Simulation summary

Within PBE, Ga2NAs in P-4m2 is found to have an atomic volume of 17 Å³/atom.

Within MACE-MPA-0 (machine-learned potential), BaTiS3 in R3m is found to have a bulk elastic modulus of 55 GPa. When BaTiS3 (P63/mmc) is measured, the bulk modulus is 55.4 GPa (powder, synchrotron XRD in a diamond anvil cell).

TiCoNi2Al2 in P3m1 (under biaxial strain of +1% in the (0001) plane) was studied in LDA (VWN), where its calculated E_gap equals 0.0 eV.

Within r2SCAN+rVV10, ScInN2 in P4/mmm (remark: without LO-TO splitting) is found to have a highest optical phonon frequency at Γ of 529 cm⁻¹.

CuMnSb in I-4m2 (under biaxial strain of +1% in the (001) plane) was studied in PBEsol, where its DOS near EF (about ±0.4 eV) equals 0.330 states/eV per atom and its maximum spin magnetic moment on a single atom equals 4.203 μ_B. As measured, unstrained CuMnSb (cubic, F-43m) has an ordered moment of 3.9 μB (for Mn, 4.2 K).

TaNb3O8 in Pmmm was studied in PBE, where its DOS near EF (about ±0.4 eV) equals 0.464 states/eV per atom.

Sr3Zr2SnO9 in P4/mmm was studied in SevenNet-l3i5 (machine-learned potential), where its atomic volume equals 15 Å³/atom.

ScGe2SbTe5 in P3m1 (-3% biaxial strain in the (0001) plane, other dimensions held) was studied in rev-vdW-DF2, where its average distance from each atom to its closest neighbor equals 2.887 Å, its shortest Sb–X distance (X in the first shell) equals 2.938 Å and its maximum distance from Sb to its first-shell neighbors equals 3.218 Å.